Simulation summary

Q: What does HSE06 give for Zn2AlO2N [Cmc21]?
A: The calculated Eg is 3.28 eV.

Task: estimate the HSE06 result for monoclinic aluminum niobate.
Answer: calculated Eg 5.12 eV

Task: estimate the HSE06 result for Co₃O₂(BO₃) [Pbam, #55].
Answer: calculated Eg 2.91 eV

In experiments on Mg2Si (Fm-3m), the band gap is 0.77 eV (antifluorite, 0 K, indirect).
Task: estimate the HSE06 result for magnesium silicide [Fm3̄m, #225].
Answer: calculated Eg 0.56 eV

Q: What does HSE06 give for CsPbPS₄ [Pnma, #62]?
A: The calculated Eg is 3.20 eV.

Q: What does r2SCAN give for Ba₂Pd₃Sb₄ [I4/mmm, #139]?
A: The calculated Eg is 0.00 eV.

Q: What does HSE06 give for NaAlP₂S₆ [Fdd2, #43]?
A: The calculated Eg is 3.69 eV.

Q: What does HSE06 give for V3MoO6 [R3]?
A: The calculated Eg is 1.54 eV.

When Mg0.2Zn0.8O (alloy, wurtzite, P63mc) is measured, the optical gap is 3.75 eV (film, 300 K, nominal composition, Mg fraction 0.1725 by EDX, Tauc plot of absorption).
Q: What does r2SCANh give for ordered Mg₀.₂Zn₀.₈O [Cmc2₁, #36]?
A: The calculated Eg is 2.65 eV.

Task: estimate the HSE06 result for Ag2CdSnTe3S [Cm].
Answer: calculated Eg 0.64 eV

Q: What does r2SCAN+rVV10 give for Ca3Al2O6 [I4/mmm]?
A: The calculated Eg is 3.19 eV.

Q: What does GW (G₀W₀@r2SCAN) give for silver tetrachloroaurate [C2/c, #15] (start: r²SCAN)?
A: The calculated Eg is 2.14 eV.

Q: What does HSE06 give for LiBaSb [P63/mmc]?
A: The calculated Eg is 1.28 eV.

Task: estimate the HSE06 result for ZnGaAlO₄ [Imma, #74].
Answer: calculated Eg 5.08 eV

Task: estimate the r2SCAN+rVV10 result for CaSc2O4 [Pnma].
Answer: calculated Eg 4.01 eV

Q: What does r2SCAN+rVV10 give for MgSbF5 [C2/c]?
A: The calculated Eg is 4.90 eV.

Task: estimate the DD-r2SCANH result for SiNCl [Pca21].
Answer: calculated Eg 8.87 eV

When Mg0.25Zn0.75O (alloy, P63mc) is measured, the band gap is 3.83 eV (film, optical absorption).
Task: estimate the r2SCANh result for ordered Mg₀.₂₅Zn₀.₇₅O [Cm, #8].
Answer: calculated Eg 2.74 eV

Q: What does HSE06 give for PbPr2Se4 [I-42d] (remark: 4f levels left out)?
A: The calculated Eg is 2.29 eV.

Task: estimate the GW (G₀W₀@r2SCAN) result for lithium dichromate [C2/c, #15].
Answer: calculated Eg 4.81 eV

Task: estimate the HSE06 result for BaInGeF [P3m1, #156].
Answer: calculated Eg 0.77 eV

Task: estimate the r2SCAN+rVV10 result for Nd₄B₄O₁₁F₂ [C2/c, #15] (remark: 4f levels left out).
Answer: calculated Eg 5.74 eV

Task: estimate the r2SCAN+rVV10 result for Ca₄MnTe₅ [I4̄, #82].
Answer: calculated Eg 2.56 eV

Task: estimate the r2SCAN+rVV10 result for Sr₂PBr [R3̄m, #166].
Answer: calculated Eg 1.77 eV

Task: estimate the HSE06 result for KCu2NbS4 [Ama2].
Answer: calculated Eg 2.73 eV

Q: What does DD-r2SCANH with spin-orbit coupling give for Ca₂LaSbO₆ [P2₁/c, #14]?
A: The calculated Eg is 6.62 eV.

Experimentally, CaTa2O6 (phase not stated) has a band gap of 4.0 eV.
Q: What does HSE06 give for CaTa2O6 [Pbcn]?
A: The calculated Eg is 6.06 eV.

Task: estimate the DD-r2SCANH with spin-orbit coupling result for Y3AlO6 [Cmc21].
Answer: calculated Eg 7.35 eV

Task: estimate the DD-RSH-CAM with spin-orbit coupling result for hafnium carbodiimide [Pbcn, #60].
Answer: calculated Eg 5.09 eV

Experimentally, Mg2Ge (Fm-3m) has a band gap of 0.57 eV (0 K, indirect).
Task: estimate the HSE06 result for antifluorite magnesium germanide [Fm3̄m, #225].
Answer: calculated Eg 0.51 eV

Measurements on Lu2O3 (Ia-3) find a band gap of 5.5 eV (optical edge).
Task: estimate the DD-r2SCANH with spin-orbit coupling result for monoclinic lutetium oxide.
Answer: calculated Eg 6.72 eV

Measurements on CuInSeS (I-42d) find a band gap of 1.25 eV (powder, diffuse reflectance).
Q: What does r2SCAN give for CuInSeS [I2₁2₁2₁, #24]?
A: The calculated Eg is 0.20 eV.